When trigonal Br6Li2Os [P-31m] is calculated with r²SCAN+rVV10, the bromine electric field gradient (EFG) asymmetry parameter is 0.21. When monoclinic Ca6Ge2N [P2_1/c] is calculated with r2SCAN, the formation energy from the elements is -0.79 eV atom⁻¹. We ran r2SCAN on RuZnSn [I4/mmm] (remark: elastically unstable) and found that its elastic stiffness constant C11 is 140 GPa and its elastic stiffness constant C12 is 169 GPa. We ran HSE06 on Ga substituting for Zr complexed with Ga substituting for Zr in monoclinic O2Zr [P2_1/c] and found that its spin magnetic moment in the 0 charge state is 0 μ_B and its spin magnetic moment in the -2 charge state is 0 μ_B. We ran r²SCAN+rVV10 on the AlPO4(10−12) (berlinite structure)/CuAu(101) interface (remark: this method failed a lab check: a work of adhesion's change between two substrates) and found that its interfacial work of separation is 0.56 J m-2, its W_adh (upper limit 2 × metal surface energy) is 0.56 J m-2 and its Young's contact angle is 127 °. When monoclinic O7Si2VZr [C2] is calculated with r²SCAN+U, the rms displacement of Si along the a axis at 298 K is 0.058 Å, the rms vibrational amplitude of Si in the b direction at 298 K is 0.066 Å, the rms thermal displacement of Si atoms parallel to c at 298 K is 0.058 Å, the rms displacement of O along the a axis at 298 K is 0.080 Å, the rms vibrational amplitude of O in the b direction at 298 K is 0.091 Å and the rms thermal displacement of O atoms parallel to c at 298 K is 0.085 Å. We ran r²SCAN with HSE06 band edges on Zr substituting for La in rhombohedral Ca2LaNbO6 [R3] (remark: further charges may be stable) and found that its (+/0) defect level below the bottom of the conduction band is 0.89 eV. We ran r²SCAN with HSE06 band edges on the Hg self-interstitial in rhombohedral Cd2HgO3 [R-3m] (atomic chemical potentials pinned by the products of host decomposition) (remark: further charges may be stable) and found that its defect formation energy E^f for a mid-gap Fermi level is 1.92 eV. When free holes in trigonal SbTe [P-3m1] is calculated with HSE06 + SOC, the Seebeck coefficient at 600 K and a carrier concentration of 1e+21 cm⁻³ is 26 uV/K. When free holes in orthorhombic CsPS4Sn [Pnma] is calculated with HSE06 + SOC, the peak thermoelectric power factor per relaxation time at 300 K is 14 ×10¹⁰ W/(m K² s), the peak thermoelectric power factor per relaxation time at 600 K is 20 ×10¹⁰ W/(m K² s) and the peak thermoelectric power factor per relaxation time at 900 K is 25 ×10¹⁰ W/(m K² s). We ran r2SCAN on the GaN/Nb0.6Hf0.4O1.4N0.6 interface (remark: a learned potential made the glass) and found that its gate dielectric density is 6.370 g/cm^3 and its high-frequency dielectric constant of the insulator is 5.544. When orthorhombic Sb5SiY10 [Pmc2_1] is calculated with r²SCAN+rVV10, the number of electrons per f.u. not assigned to any atom is 0.20. When tetragonal B2Cu2O6Sr [I-42m] (T = 300 K) is calculated with r2SCAN, the κ_L along a is 2.4 W m⁻¹ K⁻¹, the κ_ph ∥ b is 2.4 W m⁻¹ K⁻¹ and the lattice part of the thermal conductivity along c is 1.2 W m⁻¹ K⁻¹. When cubic AgAu4Ca [F-43m] is calculated with r2SCAN, the electric field gradient V_zz at Au is -28.7 ×10²¹ V/m², the gold electric field gradient (EFG) asymmetry parameter is 0.00, the Au NQCC (absolute value) is 379 MHz and the highest-frequency Au NQR line is 190 MHz. We ran r2SCAN on monoclinic Li4O6OsSn [C2] and found that its effective electron mass in the b direction is 5.7 mₑ, its effective electron mass m*_e (∥ [101]) is 7.3 mₑ and its m_e* (2° from [10−1]) is 13 mₑ. We ran G0W0 from r²SCAN on chalcopyrite AgInSe2 [I-42d] (r2SCAN+rVV10 optimized structure) and found that its calculated E_g (direct) is 1.09 eV. In the lab, AgInSe2 (I-42d) shows a band gap of 1.19 eV (optical transmission edge). We ran r2SCAN on the 193Ir Mössbauer spectrum of Y2MgIrO6 [P21/c] and found that its electric quadrupole splitting at the iridium nucleus is -4.74 mm/s, its electric field gradient V_zz at Ir is -30.5 ×10²¹ V/m² and its iridium electric field gradient (EFG) asymmetry parameter is 0.21. When hexagonal CoZn5 [P-62m] is calculated with r²SCAN + SOC, the magnetic anisotropy energy density is -0.21 MJ/m³ and the MAE is -0.10 meV per magnetic atom. We ran GW (G0W0 from r²SCAN) on Ag3VO4 [C2/c] and found that its calculated E_g (direct) is 2.59 eV, its quasiparticle renormalization factor Z at the VBM is 0.73, its spectral weight of the quasiparticle peak at the CBM is 0.77, its calculated SOC-corrected band gap is 2.18 eV and its calculated spin-orbit-corrected direct band-gap energy is 2.58 eV. We ran r²SCAN+rVV10 on monoclinic Cd2HgTe3 [Cc] and found that its rms displacement of Te along the a axis at 298 K is 0.143 Å, its rms vibrational amplitude of Te in the b direction at 298 K is 0.141 Å and its rms thermal displacement of Te atoms parallel to c at 298 K is 0.143 Å. When monoclinic Ba4O12Ru3Y [Cm] is calculated with r²SCAN shifted to the HSE06 gap, the direct optical absorption coefficient α at λ = 589 nm is 12 per μm. We ran r2SCAN on orthorhombic AlB4Y [Pbam] and found that its T_lum (film thickness 10 nm) is 36 %. When monoclinic CrO6SnSr2 [C2/m] is calculated with r²SCAN + SOC, the orbital magnetic moment of chromium with spins along [0.02 0 1] is -0.045 μ_B and the orbital magnetic moment of chromium with spins along the b axis is -0.044 μ_B. When monoclinic Cs3Er2PuS6 [C2/m] is calculated with r²SCAN+rVV10, the Pu spin moment magnitude (with SOC, without 4f moments) is 4.55 μ_B and the net spin magnetic moment with spin-orbit coupling, excluding 4f moments is 4.85 μB per formula unit. We ran r²SCAN + SOC on hexagonal Ge6Mn6Nb [P6/mmm] and found that its magnetic anisotropy energy density is -0.27 MJ/m³ and its MAE is -0.051 meV per magnetic atom. We ran r²SCAN+rVV10 with HSE06 band edges on W substituting for vanadium in orthorhombic AgVO3·H2O [Pnma] (remark: further charges may be stable) and found that its (+/0) defect level below the bottom of the conduction band is 0.89 eV. When tetragonal IrNPdSr2 [P4/mmm] is calculated with r2SCAN, the electric field gradient V_zz at Ir is -63.1 ×10²¹ V/m² and the iridium electric field gradient (EFG) asymmetry parameter is 0.00. When RaHgBr4 [I41/amd] is calculated with r²SCAN+rVV10, the electric field gradient V_zz at Hg is -10.7 ×10²¹ V/m², the mercury electric field gradient (EFG) asymmetry parameter is 0.00, the Hg NQCC (absolute value) is 101 MHz and the highest-frequency Hg NQR line is 50.3 MHz. We ran r2SCAN on orthorhombic In2LaPt [Cmcm] and found that its electric field gradient V_zz at Pt is -7.14 ×10²¹ V/m² and its platinum electric field gradient (EFG) asymmetry parameter is 0.99. When tetragonal AgBaGa2Ir [P4/mmm] is calculated with r2SCAN, the Ir NQCC (absolute value) is 24.7 MHz and the highest-frequency Ir NQR line is 12.4 MHz. When iridium-193 Mössbauer spectra of orthorhombic InIr2Mg3 [Cmmm] is calculated with r2SCAN, the electric quadrupole splitting at the iridium nucleus is 2.01 mm/s, the electric field gradient V_zz at Ir is 12.7 ×10²¹ V/m² and the iridium electric field gradient (EFG) asymmetry parameter is 0.37. We ran r2SCAN on La2RuAuN [P4/mmm] and found that its electric field gradient V_zz at Au is -3.57 ×10²¹ V/m², its gold electric field gradient (EFG) asymmetry parameter is 0.00, its Au NQCC (absolute value) is 47.2 MHz and its highest-frequency Au NQR line is 23.6 MHz.